Simulation summary

| Compound | Space group | Case | experimental value | Functional | Remark | Result |
|---|---|---|---|---|---|---|
| trigonal TaZr2SiC4 | P3m1, No. 156 | pressure: 4.5 GPa | - | TPSS | - | density of states N(E) averaged over approximately EF ± 0.2 eV 0.437 states/eV per atom |
| rhombohedral NaCuAl2O4 | R-3m, No. 166 | superlattice with 1/1 periodicity | - | GAM | - | ΔEf -1.71 eV/atom |
| NbWSSe3 | P3m1 | - | - | HSE06+D3(BJ) | - | ΔEf -0.86 eV/atom |
| orthorhombic MoPt2 | Immm, No. 71 | uniaxial strain ∥ [010]: -3% | unstrained MoPt2 (Immm): volume = 15.06 Å³/atom (diffraction) | r2SCAN+SOC | - | average volume per atom 15.0 Å³ per atom |
| rhombohedral Hf2BSe | R3m, No. 160 | - | - | optB88-vdW | - | average volume per atom 17.0 Å³ per atom |
| delafossite CuGaO2 | R-3m | at 10 GPa | CuGaO2 (R-3m) at ambient pressure: volume = 11.32 Å³/atom (diffraction) | r2SCAN | - | average volume per atom 10.3 Å³ per atom |
| orthorhombic SrScGa2 | Amm2, No. 38 | - | - | optB88-vdW | - | density of states N(E) averaged over approximately EF ± 0.2 eV 0.714 states/eV per atom; mean Fermi speed 3.227 10⁵ m/s |
| Mn2CrSn | F-43m | - | - | r2SCAN | - | lowest zone-center optical phonon frequency (negative if imaginary) 148.2 cm⁻¹ |
| rhombohedral Ba2AuAs | R3m, No. 160 | - | - | PBEsol | - | shear sound speed (polycrystalline) 1.439 km/s; Debye temperature (elastic) 144.8 K |
| rhombohedral NaLuPoTe | R3m, No. 160 | superlattice with 1/1 periodicity | - | HSE06+BSE | doubtful | electron–hole binding energy of the lowest direct excitonic state 0.352 eV; E_opt (first bright exciton) 2.509 eV |
| anatase-type ZrO2 | I4_1/amd, No. 141 | pressure: 4 GPa | ZrO2 (P21/c) at ambient pressure: volume = 11.88 Å³/atom (diffraction) | HSE06 | - | average volume per atom 14.0 Å³ per atom |
| orthorhombic SnSe2 | Fdd2, No. 43 | - | SnSe2 (P-3m1): volume = 25.73 Å³/atom (diffraction) | r2SCAN | - | average volume per atom 32.5 Å³ per atom |